Simulation summary

crystal	space group	case	functional	remark	result	measured
ordered In0.5Ga0.5As	P3m1, #156	-	hybrid DFT (HSE06)	-	calculated direct gap E_g,dir 0.161 eV	In0.5Ga0.5As (alloy, F-43m): band gap = 0.75 eV
GeSi2	P-3m1	+3.6% biaxial strain in the (0001) plane, other dimensions held	DFT-PBEsol	-	mean nearest-neighbor separation 2.399 angstrom; shortest Si–neighbor distance in the first coordination shell 2.371 angstrom; distance from Si to its farthest first-shell neighbor 2.456 angstrom	-
Ga5AlN6	Cm	-	PET-MAD-S 1.6 (machine-learned potential)	-	shear modulus (VRH average) 112.8 GPa; polycrystalline Young's modulus (Hill) 283.0 GPa; polycrystalline Poisson's ratio ν (Hill average) 0.255; empirical-model Hv 17.03 GPa; longitudinal sound speed in the polycrystalline material 7.770 km s⁻¹; v_t (polycrystal) 4.458 km s⁻¹	-
In2PF	P4/nmm	-	SevenNet-l3i5 (machine-learned potential)	-	volume per atom 22.0 Å³/atom	-
face-centered cubic Pd	-	at a pressure of 3 GPa	PET-OMat-S (machine-learned potential)	-	volume per atom 15.1 Å³/atom	Pd (Fm-3m) at ambient pressure: volume = 14.71 Å³/atom (diffraction)
Ca2AgIn	Amm2	-	PET-MAD-S 1.6 (machine-learned potential)	-	volume per atom 28.5 Å³/atom	-
CsKTeCl6	F-43m, #216	-1% [110] uniaxial strain	DFT-PBEsol	doubtful	electron band mass 0.65 mₑ	-
Pd2Ge	P63/mmc	at 2.5 GPa	DFT-PBEsol	-	volume strain ε_V -1.357 %	-